First-principles data

Formula & System & Theory & Mean atomic volume [Å³/atom] & experimental value \\
\hline
rhombohedral TiBaO3 & pressurized to 6 GPa & DFT (LDA) & 12.0 & TiBaO3 (R3m) at ambient pressure: volume 12.84 Å³/atom (diffraction) \\